DFT results

1. O9Te4 (R-3, No. 148), Nb substituting for Te (6-fold site), 1 in 8: HSE (remark: doubtful: a missing or small moment may come from starting with too little spin, or none) calculated largest spacing between adjacent energy levels near the Fermi level 3.474 eV, calculated energy of the lowest unoccupied state relative to the highest occupied state 0.000 eV, total magnetic moment per cell 0.000 μB, largest local spin magnetic moment μ_spin 0.000 μB
2. ordered Sr0.5Ca0.5O (P4/mmm, No. 123), F substituting for O (next to 2 Ca and 4 Sr), 1 in 16: r2SCAN+D3(BJ)-ATM (remark: doubtful: the moment doesn't fit the electron count, so bands are partly filled on this k-mesh) total magnetic moment per cell 0.766 μB, largest local spin magnetic moment μ_spin 0.030 μB
3. neodymium chromium oxide (NdCrO4) (I41/amd, No. 141), (110) face, 5.1 Å film: SOGGA (remark: doubtful: it includes the strain energy of another functional's geometry) surface energy σ 0.6 J/m2
4. lanthanum nickel silicide (La2Ni3Si2) (C2/m, No. 12): GGA-PBEsol average volume per atom 17 Å3/atom; vs experimental value: La2Ni3Si2 (P21/c): volume 18.65 Å³/atom (293 K, diffraction)